Computed values

| compound | symmetry | system | method | remark | result | experimental value |
|---|---|---|---|---|---|---|
| Zr₄HfN₅ | R3̄m | under uniaxial strain of -1.5% in the [0001] direction | PBE | - | density of states N(E) averaged over approximately E_F ± 0.2 eV 0.355 states/eV per atom; axial stress under uniaxial loading (tensile positive) -4.385 GPa | - |
| Ru2Ni | Fm-3m | - | MACE-MPA-0 (machine-learned potential) | - | min. optical phonon freq. at Γ (imag. as negative) 126.0 cm⁻¹ | - |
| lutetium scandium oxide | P3m1 | - | PBE0 | - | calculated minimum direct energy gap 6.185 eV | - |
| ZnSn₄Te₅ | I4/mmm | - | BLYP | - | min. optical phonon freq. at Γ (imag. as negative) -94.28 cm⁻¹ | - |
| cubic perovskite lead metastannate | - | - | vdW-DF-C09 | - | average electron effective mass 0.20 m_e | - |
| WTaSe₂Te₂ | P6̄m2 | - | PBE+D3(BJ) | - | density of states N(E) averaged over approximately E_F ± 0.2 eV 0.829 states/eV per atom | - |
| VWSi₄ | I4₁/amd | - | PBEsol | - | density of states N(E) averaged over approximately E_F ± 0.4 eV 0.325 states/eV per atom | - |
| strontium gallate | Cc | - | MACE-MPA-0 (machine-learned potential) | without LO-TO splitting | highest optical phonon frequency at Γ 721 cm⁻¹ | - |
| Cu2AuIn2 | P3m1 | - | PBEsol | - | average volume per atom 17.4 Å³ per atom | - |
| BiSbSeTe₂ | - | two-dimensional crystal | LDA | - | ionization energy 5.30 eV | - |
| HfNiSi | F-43m | +3% biaxial strain in the (001) plane | LDA | - | directional harmonic mean hole mass ⟨1/m_h*⟩⁻¹ 0.575 m_e | - |
| Ti₂BaCaO₆ | P4mm | - | PBEsol | - | enthalpy of formation -3.22 eV atom⁻¹ | - |
| Ga₂PSb | P3m1 | - | PET-OMAD-S (machine-learned potential) | - | average volume per atom 24.1 Å³ per atom | - |
| Al₂InN₂As | I4̄m2 | - | SCAN | - | density of states N(E) averaged over approximately E_F ± 0.2 eV 0.144 states/eV per atom | - |
| NaBiO3 | R3c | on the lattice of NaNbO3 | B3LYP | - | calculated electronic band gap 2.63 eV | unstrained NaBiO3 (R-3): band gap = 2.53 eV |
| BST 50/50 | Amm2 | biaxial ε_∥ = +3%, (001) plane | LDA | - | energy relative to the unstrained structure 24.54 meV/atom; average in-plane stress (tensile positive) 10.46 GPa | - |
| HfBaO₂F₂ | R3m | - | PBE | - | unit-cell parameter a 3.884 angstrom; c lattice constant 20.52 angstrom; calculated density 7.171 g/cc; mean NN distance 2.214 angstrom; shortest center-to-vertex distance in the F coordination polyhedron 2.240 angstrom; distance from F to its farthest first-shell neighbor 2.934 angstrom | - |
| MoSe2 | Pa-3 | on the lattice of RuSe2 | PBE | - | density of states N(E) averaged over approximately E_F ± 0.4 eV 0.767 states/eV per atom; spin polarisation of the electronic states near the Fermi level -0.14 %; maximum site-projected spin moment 0.880 μ_B | - |
| hafnium(I) chloride | R3̄m | - | PBE+D3(BJ) | - | average volume per atom 21.4 Å³ per atom | - |
| InP | P63mc | on the lattice of InAs | WC | doubtful | G_H 27.13 GPa; polycrystalline Young's modulus (Hill) 64.60 GPa; elastic constant C11 75.84 GPa; elastic constant C12 20.61 GPa; elastic constant C13 9.04 GPa; elastic constant C33 83.93 GPa | unstrained InP (F-43m): Young's modulus = 86 GPa; unstrained InP (zincblende, F-43m): shear modulus = 36.5 GPa (isotropic polycrystal average) |
| Ti₂GeSi₃ | C222 | under uniaxial strain of -1.2% in the [001] direction | PBE | - | average volume per atom 14.5 Å³ per atom | - |
| NiAs-type SnIr | P6₃/mmc | - | PBEsol | - | density of states N(E) averaged over approximately E_F ± 0.2 eV 0.400 states/eV per atom; mean magnitude of the group velocity on the Fermi surface 7.432 10⁵ m/s; unscreened plasma energy averaged over polarisation directions 6.280 eV; intraband plasma energy for polarisation parallel to the basal plane 6.798 eV; ω_p ∥ c 5.088 eV; directionally averaged resistivity–mean free path product 11.16 10⁻¹⁶ Ω m² | - |
| Bi₂TeI | R3̄m | biaxial ε_∥ = -1.2%, (0001) plane | PET-MAD-S 1.6+D3(BJ) (machine-learned potential) | - | average volume per atom 37.4 Å³ per atom | - |
| Ti₃ZrSi₄ | Pm | - | PET-OMAD-S (machine-learned potential) | - | enthalpy of formation -0.88 eV atom⁻¹ | - |
| aluminium niobate | P4̄m2 | under an applied pressure of 6 GPa | PBEsol | - | average volume per atom 9.4 Å³ per atom | - |
| antimony tritelluride | - | two-dimensional crystal | LDA | - | average electron effective mass 0.11 m_e | - |
| Pt₂Co₄RhPd | P2/m | - | WC | - | net magnetic moment μ 1.10 μB per atom | - |
| VTa₆SiC₄ | P6̄m2 | - | PBEsol | - | net magnetic moment μ 0.11 μB per atom | - |
| KLiS2 | P63/mmc | - | LDA | doubtful: it includes the strain energy of another functional's geometry | enthalpy of formation -1.01 eV atom⁻¹ | - |
| SnSi₃O₈ | Cmmm | Cmmm ordering | PBEsol | - | unit-cell parameter a 6.039 angstrom; length of lattice vector b 6.221 angstrom; c lattice constant 5.673 angstrom; calculated density 5.156 g/cc; mean NN distance 1.809 angstrom | - |
| cubic ZrO2 | Fm-3m | - | mBJ | - | directional harmonic mean hole mass ⟨1/m_h*⟩⁻¹ 0.754 m_e | - |
| B2 GaIr | - | - | PW91 | - | average volume per atom 14.5 Å³ per atom | volume = 13.55 Å³/atom (diffraction) |